Simulation summary

Compound  Space group  System  Functional  Remark  net spin moment [μB/atom]  lab value
Li2MnSnSe4  I-4  +3% biaxial strain in the (001) plane  PBEsol+U+SOC  -  0.00  -
LaIrCoO6  P312  -  DFT (PBEsol)  -  0.29  -
Zr2Hf2CoIrSi4  C222  fixed Zr2Ta2CoIrSi4 cell  BEEF-vdW  -  0.12  -
MnCo2Sn  Fm-3m  +2.25% shear strain between [110] and [001]  DFT (PBEsol)  -  1.25  unstrained MnCo2Sn (Fm-3m): saturation moment per atom 1.27 μB (saturation magnetisation)
MoCo5  Cmmm  fixed MoPd5 cell  hybrid DFT (HSE06)  doubtful: the cell isn't fully relaxed  2.08  -
TaV2MoO6  R3  at 2.5 GPa  hybrid DFT (HSE06)  doubtful  0.30  -
Heusler Co2MnGa  Fm-3m  +0.8% uniaxial strain along [110]  optB86b-vdW  -  1.02  unstrained Co2MnGa (L21, Fm-3m): saturation moment per atom 1.01 μB (spontaneous magnetisation at 4.2 or 5 K)
WV3S6Te2  P3m1  -  hybrid DFT (HSE06)  -  0.25  -
FeCd2Ag  P4/mmm  +1% biaxial strain in the (001) plane  DFT (r2SCAN)  -  0.71  -
AgNi5  Pmmm  -  HSEsol  doubtful: the cell isn't fully relaxed  0.72  -
ordered Co2Ge0.5Si0.5  P4/mmm  -  DFT (r2SCAN)  -  0.46  -
BaCoNiAs2  I-4m2  on the lattice of BaCoNiP2  DFT (PBEsol)  -  0.17  -